Simulation summary

crystal	space group	system	experiment	method	remark	result
uranium diantimonide	P4/nmm	-	ordered moment = 1.88 μB (for U)	r2SCAN meta-GGA	-	density of states within about 0.4 eV of the Fermi energy 1.438 states/eV per atom; largest on-site spin moment 2.207 μB
Sc6WO12	R-3	-2.4% biaxial strain in the (0001) plane	unstrained Sc6WO12 (R-3): volume = 11.64 Å³/atom (diffraction)	DFT (PBEsol)	-	cell volume per atom 10.9 Å³ per atom
MnPdGa2	P4/mmm	-	-	MS2	not the ground state	enthalpy of formation -0.43 eV per atom
LaMnTiSi2	I-4m2	-	-	MACE-MPA-0 (machine-learned potential)	-	G_VRH 55.37 GPa; modulus of elasticity (Hill average) 138.9 GPa; c11 137.0 GPa; c12 69.18 GPa; c13 68.03 GPa; c33 168.8 GPa
NbCrW	P-4m2	-	-	DFT (PBEsol)	-	cell volume per atom 15.4 Å³ per atom
Co3Zn2Sn	P-3m1	-	-	r2SCAN meta-GGA	-	density of states within about 0.2 eV of the Fermi energy 0.408 states/eV per atom
barium metasilicate	P212121	-	-	SCAN+rVV10	-	computed VBM–CBM gap 5.20 eV
MnGeSe4	C2/m	spins alternating (010) planes	-	rVV10	-	computed VBM–CBM gap 0.00 eV